Calculated properties

| crystal | symmetry | theory | result | experiment |
|---|---|---|---|---|
| AgCrSe<sub>2</sub> (silver chromium selenide) | R3m, no. 160 | DFT (r2SCAN) | atomic volume 21.2 Å³/atom | volume 20.66 Å³/atom (4 K, diffraction) |
| KB<sub>6</sub> (potassium boride) | Pm-3m, no. 221 | DFT-PBE | atomic volume 10.8 Å³/atom | - |
| Li<sub>23</sub>Mn<sub>11</sub>SbO<sub>36</sub> | C2, no. 5 | r²SCAN+U | E<sub>f</sub> -2.17 eV per atom | - |
| EuNiSi (europium nickel silicide) | I4<sub>1</sub>md, no. 109 | DFT (r2SCAN) | shear modulus 38 GPa; Young's modulus (Y) 98 GPa | - |